Computed values

compound & symmetry & system & theory & remark & result & observed \\
\hline
CaGa$_{10}$O$_{16}$ & R3m & temperature: 300 & Boltzmann equation in the hybrid HSE06 & - & direction-averaged lattice thermal conductivity κ$_{lat}$ at 300 K from the HSE06 phonon BTE 4.52 W/(m·K); smallest principal value of the HSE06 BTE lattice thermal conductivity tensor at 300 K 3.97 W/(m·K); ratio of maximum to minimum directional lattice thermal conductivity at 300 K from the Boltzmann transport equation with HSE06 1.41; average phonon broadening relative to mode frequency at 300 K from the BTE with the HSE06 hybrid functional 2.83 % & - \\
SrCa3O4 & C2/m & temperature: 300 & Boltzmann equation in the hybrid HSE06 & - & direction-averaged lattice thermal conductivity κ$_{lat}$ at 300 K from the HSE06 phonon BTE 7.50 W/(m·K); lowest principal lattice thermal conductivity κ$_{lat}$ at T = 300 K with the HSE06 hybrid functional 6.14 W/(m·K); ratio of maximum to minimum directional lattice thermal conductivity at 300 K from the Boltzmann transport equation with HSE06 1.51; average phonon broadening relative to mode frequency at 300 K from the BTE with the HSE06 hybrid functional 2.10 %; relative coherence contribution to the lattice thermal conductivity at 300 K (BTE, HSE06) 5.00 % & - \\
Sr$_{2}$P$_{2}$Se$_{6}$ & P2$_{1}$/c & temperature: 300 & Boltzmann equation in the hybrid HSE06 & - & direction-averaged lattice thermal conductivity κ$_{lat}$ at 300 K from the HSE06 phonon BTE 0.946 W/(m·K); smallest principal value of the HSE06 BTE lattice thermal conductivity tensor at 300 K 0.87 W/(m·K); ratio of maximum to minimum directional lattice thermal conductivity at 300 K from the Boltzmann transport equation with HSE06 1.23; average phonon broadening relative to mode frequency at 300 K from the BTE with the HSE06 hybrid functional 2.78 %; relative coherence contribution to the lattice thermal conductivity at 300 K (BTE, HSE06) 14.55 % & - \\
orthorhombic PdS2 & Pbca & temperature: 300 & Boltzmann equation in the hybrid HSE06+D3 & - & direction-averaged lattice thermal conductivity κ$_{lat}$ at 300 K from the HSE06 phonon BTE 33.28 W/(m·K); smallest principal value of the HSE06 BTE lattice thermal conductivity tensor at 300 K 5.208 W/(m·K); ratio of maximum to minimum directional lattice thermal conductivity at 300 K from the Boltzmann transport equation with HSE06 9.92; average phonon broadening relative to mode frequency at 300 K from the BTE with the HSE06 hybrid functional 0.45 %; relative coherence contribution to the lattice thermal conductivity at 300 K (BTE, HSE06) 0.19 % & - \\
AgCd2GaO4 & I-42m & temperature: 300 & Boltzmann equation in the hybrid HSE06 & - & direction-averaged lattice thermal conductivity κ$_{lat}$ at 300 K from the HSE06 phonon BTE 2.21 W/(m·K); smallest principal value of the HSE06 BTE lattice thermal conductivity tensor at 300 K 2.06 W/(m·K); ratio of maximum to minimum directional lattice thermal conductivity at 300 K from the Boltzmann transport equation with HSE06 1.22; average phonon broadening relative to mode frequency at 300 K from the BTE with the HSE06 hybrid functional 3.90 %; relative coherence contribution to the lattice thermal conductivity at 300 K (BTE, HSE06) 8.00 % & - \\
BaZn$_{2}$O$_{3}$ & Cmc2$_{1}$ & temperature: 300 & Boltzmann equation in the hybrid HSE06 & - & direction-averaged lattice thermal conductivity κ$_{lat}$ at 300 K from the HSE06 phonon BTE 3.37 W/(m·K); lowest principal lattice thermal conductivity κ$_{lat}$ at T = 300 K with the HSE06 hybrid functional 2.80 W/(m·K); ratio of maximum to minimum directional lattice thermal conductivity at 300 K from the Boltzmann transport equation with HSE06 1.41; average phonon broadening relative to mode frequency at 300 K from the BTE with the HSE06 hybrid functional 2.60 %; relative coherence contribution to the lattice thermal conductivity at 300 K (BTE, HSE06) 7.00 % & - \\
SrCdCl$_{4}$ & I4$_{1}$/a & temperature: 300 & Boltzmann equation in the hybrid HSE06 & - & direction-averaged lattice thermal conductivity κ$_{lat}$ at 300 K from the HSE06 phonon BTE 0.80 W/(m·K); smallest principal value of the HSE06 BTE lattice thermal conductivity tensor at 300 K 0.72 W/(m·K); ratio of maximum to minimum directional lattice thermal conductivity at 300 K from the Boltzmann transport equation with HSE06 1.15; average phonon broadening relative to mode frequency at 300 K from the BTE with the HSE06 hybrid functional 6.07 %; relative coherence contribution to the lattice thermal conductivity at 300 K (BTE, HSE06) 27.69 % & - \\
Cu$_{3}$TaTe$_{2}$Se$_{2}$ & Cmm2 & temperature: 300 & Boltzmann equation in the hybrid HSE06 & - & direction-averaged lattice thermal conductivity κ$_{lat}$ at 300 K from the HSE06 phonon BTE 3.49 W/(m·K); smallest principal value of the HSE06 BTE lattice thermal conductivity tensor at 300 K 3.35 W/(m·K); ratio of maximum to minimum directional lattice thermal conductivity at 300 K from the Boltzmann transport equation with HSE06 1.06; average phonon broadening relative to mode frequency at 300 K from the BTE with the HSE06 hybrid functional 1.94 %; relative coherence contribution to the lattice thermal conductivity at 300 K (BTE, HSE06) 1.35 % & - \\
BiRhTe & P2$_{1}$3 & temperature: 300 & Boltzmann equation in the hybrid HSE06 & - & direction-averaged lattice thermal conductivity κ$_{lat}$ at 300 K from the HSE06 phonon BTE 11.74 W/(m·K); smallest principal value of the HSE06 BTE lattice thermal conductivity tensor at 300 K 11.74 W/(m·K); ratio of maximum to minimum directional lattice thermal conductivity at 300 K from the Boltzmann transport equation with HSE06 1.00; average phonon broadening relative to mode frequency at 300 K from the BTE with the HSE06 hybrid functional 0.32 % & - \\
AgCoF$_{6}$ & P-1 & temperature: 300 & Boltzmann equation in the hybrid HSE06 & without scattering by spins & direction-averaged lattice thermal conductivity κ$_{lat}$ at 300 K from the HSE06 phonon BTE 2.68 W/(m·K); smallest principal value of the HSE06 BTE lattice thermal conductivity tensor at 300 K 1.11 W/(m·K); ratio of maximum to minimum directional lattice thermal conductivity at 300 K from the Boltzmann transport equation with HSE06 3.71 & - \\
Ca$_{2}$YbO$_{3}$ & P-3m1 & temperature: 300 & Boltzmann equation in the hybrid HSE06 & - & direction-averaged lattice thermal conductivity κ$_{lat}$ at 300 K from the HSE06 phonon BTE 7.85 W/(m·K); smallest principal value of the HSE06 BTE lattice thermal conductivity tensor at 300 K 5.09 W/(m·K); ratio of maximum to minimum directional lattice thermal conductivity at 300 K from the Boltzmann transport equation with HSE06 1.82; average phonon broadening relative to mode frequency at 300 K from the BTE with the HSE06 hybrid functional 1.88 %; relative coherence contribution to the lattice thermal conductivity at 300 K (BTE, HSE06) 3.61 % & - \\
PaVO$_{5}$ & Pma2 & temperature: 300, grain: 50 & Boltzmann equation in the hybrid HSE06 & - & direction-averaged lattice thermal conductivity κ$_{lat}$ at 300 K from the HSE06 phonon BTE 6.83 W/(m·K); smallest principal value of the HSE06 BTE lattice thermal conductivity tensor at 300 K 4.79 W/(m·K); ratio of maximum to minimum directional lattice thermal conductivity at 300 K from the Boltzmann transport equation with HSE06 1.94; average phonon broadening relative to mode frequency at 300 K from the BTE with the HSE06 hybrid functional 2.54 %; relative coherence contribution to the lattice thermal conductivity at 300 K (BTE, HSE06) 5.90 %; average lattice thermal conductivity at 300 K for a grain size of 50 nm (HSE06) 4.4 W/(m·K) & - \\
coloradoite (HgTe) & - & temperature: 300 & Boltzmann equation in the hybrid HSE06 & without scattering by electrons & direction-averaged lattice thermal conductivity κ$_{lat}$ at 300 K from the HSE06 phonon BTE 2.37 W/(m·K); smallest principal value of the HSE06 BTE lattice thermal conductivity tensor at 300 K 2.37 W/(m·K); ratio of maximum to minimum directional lattice thermal conductivity at 300 K from the Boltzmann transport equation with HSE06 1.00 & thermal conductivity 2.14 W/(m K) (300 K, less the electrons' part, lattice conductivity quoted from Whitsett and Nelson) \\
ZnCrO$_{4}$ & Cmcm & temperature: 300 & Boltzmann equation in the hybrid HSE06 & - & direction-averaged lattice thermal conductivity κ$_{lat}$ at 300 K from the HSE06 phonon BTE 3.14 W/(m·K); smallest principal value of the HSE06 BTE lattice thermal conductivity tensor at 300 K 2.31 W/(m·K); ratio of maximum to minimum directional lattice thermal conductivity at 300 K from the Boltzmann transport equation with HSE06 1.86; average phonon broadening relative to mode frequency at 300 K from the BTE with the HSE06 hybrid functional 3.94 %; relative coherence contribution to the lattice thermal conductivity at 300 K (BTE, HSE06) 12.41 % & - \\
BiZrRuO$_{6}$ & P312 & temperature: 300 & Boltzmann equation in the hybrid HSE06 & without scattering by spins & direction-averaged lattice thermal conductivity κ$_{lat}$ at 300 K from the HSE06 phonon BTE 1.42 W/(m·K); smallest principal value of the HSE06 BTE lattice thermal conductivity tensor at 300 K 1.31 W/(m·K); ratio of maximum to minimum directional lattice thermal conductivity at 300 K from the Boltzmann transport equation with HSE06 1.13 & - \\
BeAl$_{2}$SiN$_{4}$ & Pc & temperature: 300, grain: 20 & Boltzmann equation in the hybrid HSE06 & - & direction-averaged lattice thermal conductivity κ$_{lat}$ at 300 K from the HSE06 phonon BTE 116.73 W/(m·K); smallest principal value of the HSE06 BTE lattice thermal conductivity tensor at 300 K 104.01 W/(m·K); ratio of maximum to minimum directional lattice thermal conductivity at 300 K from the Boltzmann transport equation with HSE06 1.20; average phonon broadening relative to mode frequency at 300 K from the BTE with the HSE06 hybrid functional 0.22 %; relative coherence contribution to the lattice thermal conductivity at 300 K (BTE, HSE06) 0.16 %; average lattice thermal conductivity at 300 K for a grain size of 20 nm (HSE06) 16.4 W/(m·K) & - \\
Ga$_{2}$Al$_{2}$Sb$_{2}$O$_{9}$ & Pbam & temperature: 300 & Boltzmann equation in the hybrid HSE06 & - & direction-averaged lattice thermal conductivity κ$_{lat}$ at 300 K from the HSE06 phonon BTE 9.31 W/(m·K); smallest principal value of the HSE06 BTE lattice thermal conductivity tensor at 300 K 7.89 W/(m·K); ratio of maximum to minimum directional lattice thermal conductivity at 300 K from the Boltzmann transport equation with HSE06 1.45; average phonon broadening relative to mode frequency at 300 K from the BTE with the HSE06 hybrid functional 1.38 %; relative coherence contribution to the lattice thermal conductivity at 300 K (BTE, HSE06) 4.76 % & - \\
CuHg2AlTe4 & I-4 & temperature: 300 & Boltzmann equation in the hybrid HSE06 & - & direction-averaged lattice thermal conductivity κ$_{lat}$ at 300 K from the HSE06 phonon BTE 1.51 W/(m·K); lowest principal lattice thermal conductivity κ$_{lat}$ at T = 300 K with the HSE06 hybrid functional 1.49 W/(m·K); lattice thermal conductivity anisotropy κ$_{max}$/κ$_{min}$ at 300 K (HSE06) 1.06; mean phonon Γ/ω (HSE06, 300 K) 3.4 %; relative coherence contribution to the lattice thermal conductivity at 300 K (BTE, HSE06) 4.32 % & - \\
Mg$_{2}$GeO$_{4}$ & Imma & temperature: 300 & Boltzmann equation in the hybrid HSE06 & - & direction-averaged lattice thermal conductivity κ$_{lat}$ at 300 K from the HSE06 phonon BTE 18.74 W/(m·K); smallest principal value of the HSE06 BTE lattice thermal conductivity tensor at 300 K 17.38 W/(m·K); ratio of maximum to minimum directional lattice thermal conductivity at 300 K from the Boltzmann transport equation with HSE06 1.21; average phonon broadening relative to mode frequency at 300 K from the BTE with the HSE06 hybrid functional 1.07 %; relative coherence contribution to the lattice thermal conductivity at 300 K (BTE, HSE06) 4.27 % & - \\
SrAs$_{2}$O$_{6}$ & P-31m & temperature: 300 & Boltzmann equation in the hybrid HSE06 & - & direction-averaged lattice thermal conductivity κ$_{lat}$ at 300 K from the HSE06 phonon BTE 13.86 W/(m·K); smallest principal value of the HSE06 BTE lattice thermal conductivity tensor at 300 K 6.68 W/(m·K); ratio of maximum to minimum directional lattice thermal conductivity at 300 K from the Boltzmann transport equation with HSE06 2.61; average phonon broadening relative to mode frequency at 300 K from the BTE with the HSE06 hybrid functional 0.90 %; relative coherence contribution to the lattice thermal conductivity at 300 K (BTE, HSE06) 1.76 % & - \\
In2Si2O7 & C2/m & temperature: 300 & Boltzmann equation in the hybrid HSE06 & - & direction-averaged lattice thermal conductivity κ$_{lat}$ at 300 K from the HSE06 phonon BTE 8.94 W/(m·K); smallest principal value of the HSE06 BTE lattice thermal conductivity tensor at 300 K 7.95 W/(m·K); ratio of maximum to minimum directional lattice thermal conductivity at 300 K from the Boltzmann transport equation with HSE06 1.33; average phonon broadening relative to mode frequency at 300 K from the BTE with the HSE06 hybrid functional 1.65 %; relative coherence contribution to the lattice thermal conductivity at 300 K (BTE, HSE06) 2.93 % & - \\
AgIn$_{2}$AsTe$_{2}$ & I-4m2 & temperature: 300 & Boltzmann equation in the hybrid HSE06 & - & direction-averaged lattice thermal conductivity κ$_{lat}$ at 300 K from the HSE06 phonon BTE 2.69 W/(m·K); smallest principal value of the HSE06 BTE lattice thermal conductivity tensor at 300 K 1.72 W/(m·K); ratio of maximum to minimum directional lattice thermal conductivity at 300 K from the Boltzmann transport equation with HSE06 1.84; average phonon broadening relative to mode frequency at 300 K from the BTE with the HSE06 hybrid functional 2.80 %; relative coherence contribution to the lattice thermal conductivity at 300 K (BTE, HSE06) 3.00 % & - \\
MgScAlO$_{4}$ & R3m & temperature: 300 & Boltzmann equation in the hybrid HSE06 & - & direction-averaged lattice thermal conductivity κ$_{lat}$ at 300 K from the HSE06 phonon BTE 24.40 W/(m·K); smallest principal value of the HSE06 BTE lattice thermal conductivity tensor at 300 K 19.39 W/(m·K); ratio of maximum to minimum directional lattice thermal conductivity at 300 K from the Boltzmann transport equation with HSE06 1.39; average phonon broadening relative to mode frequency at 300 K from the BTE with the HSE06 hybrid functional 1.34 %; relative coherence contribution to the lattice thermal conductivity at 300 K (BTE, HSE06) 1.40 % & MgScAlO4 (R-3m): thermal conductivity 4.2 W/(m K) (295 K, laser flash) \\
chalcopyrite CuAlS$_{2}$ & I-42d & temperature: 300 & Boltzmann equation in the hybrid HSE06 & - & direction-averaged lattice thermal conductivity κ$_{lat}$ at 300 K from the HSE06 phonon BTE 5.97 W/(m·K); smallest principal value of the HSE06 BTE lattice thermal conductivity tensor at 300 K 5.95 W/(m·K); ratio of maximum to minimum directional lattice thermal conductivity at 300 K from the Boltzmann transport equation with HSE06 1.01; average phonon broadening relative to mode frequency at 300 K from the BTE with the HSE06 hybrid functional 2.60 %; relative coherence contribution to the lattice thermal conductivity at 300 K (BTE, HSE06) 2.00 % & - \\